Simulation summary

Calculations on CmPt2 (Fd-3m) with HSE06 yield a volume of 19.1 Å³/atom.

Calculations on AgCd2AlSe4 (Fmm2) with r2SCAN yield a volume of 26.7 Å³/atom.

Calculations on Zr6CBi (R-3) with HSE06 yield a volume of 21.3 Å³/atom.

With HSE06, we obtain for K₂CeCu₂S₄ (C2/m, no. 12) a volume of 22.6 Å³/atom.

With PET-OMAD-S+D3(BJ) (machine-learned potential), we obtain for Cu₂InAlS₂Se₂ (P1, no. 1) (under an applied pressure of 3 GPa) a volume of 19.6 Å³/atom.

With MACE-MPA-0 (machine-learned potential), we obtain for Mn₂NiSn (P4/mmm, no. 123) a volume of 14.6 Å³/atom.

Calculations on Bi₂RuTiO₆ (R3̄m, no. 166) (under an applied pressure of 3 GPa) with MACE-MPA-0+D3(BJ) (machine-learned potential) yield a volume of 12.5 Å³/atom.

With r2SCAN, we obtain for Cs2TiClBr5 (I4mm) a volume of 34.5 Å³/atom.

With r2SCAN, we obtain for Pb₃S₂Te (C2/c, no. 15) a volume of 29.4 Å³/atom.

Calculations on LiF5 (I41/amd) with PBEsol yield a volume of 11.5 Å³/atom.

Calculations on CaAu4Bi4 (I4/m) with LDA yield a volume of 25.3 Å³/atom.

With r2SCAN+D3(BJ), we obtain for germanium tetrafluoride (GeF₄) (C2/c, no. 15) (remark: doubtful: two programs disagree under rVV10) a volume of 13.9 Å³/atom. Experimentally, GeF4 (I-43m) has a volume of 16.50 Å³/atom (diffraction).

Calculations on CdHg3Te4 (Amm2) with MS1 yield a volume of 34.7 Å³/atom.

With rVV10, we obtain for C₄H₆Se (C2/c, no. 15) a volume of 10.8 Å³/atom.

Calculations on MoRu3Ni2 (Amm2) (+2% uniaxial strain along [100]) with PBEsol yield a volume of 12.9 Å³/atom.

Calculations on Co2PdSe4 (P1) (Cm order) with PBEsol yield a volume of 16.5 Å³/atom.